crystal  space group  system  method  remark  result  observed
Sc4InGaON5  P1  close pair  MACE-MPA-0 (machine-learned potential)  -  interaction energy of the pair (negative for attraction) 0.397 eV  -
Rb<sub>2</sub>SnZn<sub>2</sub>Te<sub>4</sub>  C2/m  -  DFT (PBEsol)  -  hole mass (harmonic mean over directions) 0.553 m_e; shear modulus (Hill average) 13.32 GPa; Young's modulus (Hill average) 33.53 GPa; Poisson's ratio (Hill average) 0.259; longitudinal speed of sound in a polycrystal 2.806 km/s  -
HfZrSnS<sub>6</sub>  R3  two-dimensional crystal, 2 monolayers  HSE12  -  theoretical band gap 1.9 eV  -
copper germanium sulfide(0 1 0) slab  Fdd2  film 5.6 angstroms in thickness  HSE12s  -  theoretical band gap 0.7 eV  bulk Cu2GeS3 (Cc): band gap 1.65 eV (powder, 295 K, quantum-efficiency edge)
Au2CuSn3  Cmcm  (010) surface, 11.2 Å film  hybrid DFT (HSE06)  doubtful  work function 4.4 eV  -
La<sub>6</sub>SiGe<sub>2</sub>Se<sub>3</sub>  P-1  Sn-on-Ge substitution, 1 out of 6  GAM  doubtful: it includes the strain energy of another functional's geometry  substitution energy 0.5 eV  -
Mn<sub>2</sub>AlO<sub>6</sub>  -  film, in (10-10) orientation,, ~8 Å thick, indexed on the ordered crystal's axes  EV93  -  work function 5.5 eV  -
Sr2Au  Pnnm  neutral Sr interstitial, 24-atom cell, Au-rich  PET-MAD-S 1.6 (machine-learned potential)  -  defect formation energy 1.4 eV  -
LaScNiP<sub>2</sub>  P6<sub>3</sub>mc  -  MACE-MPA-0 (machine-learned potential)  -  lowest optical phonon at the zone centre (negative if imaginary) 73.56 cm⁻¹  -
CdGeO3 perovskite  Pnma  (100) surface, 10.6 Å film  HSEsol+SOC  -  electron affinity 4.2 eV  -
PtPd<sub>8</sub>  I4/mmm  neutral interstitial O, supercell size: 27 atoms, chemical potential limit: Pd-rich  MACE-MPA-0 (machine-learned potential)  -  defect formation energy 1.2 eV  -
Pt<sub>4</sub>S<sub>4</sub>Se<sub>3</sub>Te  Pm  -  HSEsol  -  density of states within about 0.4 eV of the Fermi level 0.093 states/eV per atom  -